Calculations on tetragonal GaLi2Te4Tl in No. 82 with r2SCAN yield a formation energy per atom of -0.65 eV atom⁻¹.
Calculations on tetragonal AgSn3 in No. 123 with HSE06 yield a Debye temperature (elastic) of 90.70 K.
With r2SCAN, we obtain for trigonal Mn2O6Zr in No. 162 (under 5 GPa pressure) (remark: not the ground state) a mean atomic volume of 10.1 Å^3/atom.
Calculations on orthorhombic GeHf2O8Pb in No. 65 with PBEsol yield a frequency of the lowest Γ-point optical mode (negative values denote imaginary frequencies) of 84.62 cm⁻¹.
Calculations on tetragonal GaHgInTe4 in No. 82 with r2SCAN yield a C13 of 21.19 GPa, a C33 of 41.75 GPa, a C44 of 21.28 GPa, an isotropic Poisson ratio (VRH) of 0.259, a longitudinal sound speed in the polycrystalline material of 2.839 km s⁻¹ and a S-wave velocity of the polycrystalline material of 1.620 km s⁻¹.
Calculations on CaPt3B in P4mm with r2SCAN yield a ρ_calc of 13.45 g cm⁻³, a mean distance to the closest neighbouring atom of 2.265 Å, a lattice parameter a of 3.987 Å, a unit-cell edge length c of 4.940 Å and a mean distance d_avg of the 16 nearest atoms from the Ca site of 3.103 Å.
With HISS, we obtain for tetragonal HfRuSi2Ti in No. 119 a C33 of 347.8 GPa, a C44 of 81.96 GPa, an isotropic Poisson ratio (VRH) of 0.325, a longitudinal sound speed in the polycrystalline material of 6.024 km s⁻¹, a S-wave velocity of the polycrystalline material of 3.065 km s⁻¹ and a Debye temperature (elastic) of 410.3 K.
Calculations on In4Te3N in Pm-3m with TPSS (remark: doubtful: it includes the strain energy of another functional's geometry) yield a formation energy referenced to the Fm-3m phases of InTe and InN of 491.2 meV/atom.
With r2SCAN+D3(BJ), we obtain for Al4SeS3 in Cm (on the lattice of Ga4SeS3) a computed bandgap of 1.49 eV.
Calculations on rhombohedral ordered Ga0.5Al0.5P in No. 166 (+2% equibiaxial strain in (0001)) with r2SCAN yield a mean atomic volume of 21.4 Å^3/atom.
With LAK, we obtain for Pt4Si in I4/m a density of electronic states g(E) within roughly 0.2 eV on either side of the Fermi level of 0.542 states/eV per atom.
Calculations on orthorhombic Li2Zn in No. 63 with r2SCAN yield a formation energy per atom of -0.13 eV atom⁻¹.
With rVV10, we obtain for rhombohedral Bi2S2Se in No. 166 (remark: without LO-TO splitting) a highest-frequency Γ mode without LO–TO splitting of 241 cm⁻¹.
Calculations on CaPtAl in P4/nmm with r2SCAN+SOC yield a mean atomic volume of 20.9 Å^3/atom. Experiment gives CaPtAl (Pnma) a volume of 19.82 Å³/atom (293 K, diffraction).
With rVV10, we obtain for Na2RuBr6 in R-3 a lattice parameter a of 7.052 Å, a unit-cell edge length c of 17.25 Å, a ρ_calc of 4.202 g cm⁻³ and a mean distance to the closest neighbouring atom of 2.624 Å.
With rev-vdW-DF2+U, we obtain for orthorhombic HfO2 in No. 60 (lattice fixed to that of TiO2) a computed min. direct gap of 4.787 eV. As measured, unstrained HfO2 (monoclinic, P21/c) has a smallest direct gap of 5.61 eV (powder, 300 K, diffuse reflectance).
Calculations on orthorhombic CHfMo in No. 69 with PBEsol yield a computed bandgap of 0.00 eV.
Calculations on monoclinic HfHg3N6Ti2 in No. 12 with r2SCAN (remark: without LO-TO splitting) yield a highest-frequency Γ mode without LO–TO splitting of 746 cm⁻¹.
With PET-OMat-S (machine-learned potential), we obtain for orthorhombic AlGeHf2Si in No. 44 a frequency of the lowest Γ-point optical mode (negative values denote imaginary frequencies) of 69.12 cm⁻¹.
Calculations on tetragonal AlMg2NaS4 in No. 121 (+1.2% equibiaxial strain in (100)) with PBEsol yield a frequency of the lowest Γ-point optical mode (negative values denote imaginary frequencies) of 106.5 cm⁻¹, an ε∞ (isotropic average) of 4.119 and a directionally averaged long-wavelength refractive index of 2.030.
With PBEsol, we obtain for MnFeIrSn in Pmmm an isotropic Poisson ratio (VRH) of 0.309, a longitudinal sound speed in the polycrystalline material of 4.724 km s⁻¹, a S-wave velocity of the polycrystalline material of 2.485 km s⁻¹ and a Debye temperature (elastic) of 340.0 K.
With r2SCAN, we obtain for orthorhombic In3Ir2TiZr2 in No. 38 a computed bandgap of 0.00 eV.
Calculations on orthorhombic B4Nb3Ti in No. 25 with PET-OMAD-S (machine-learned potential) yield a mean atomic volume of 11.0 Å^3/atom.
Calculations on LaRuZnB2 in I-4m2 with LDA yield a formation energy per atom of -0.13 eV atom⁻¹.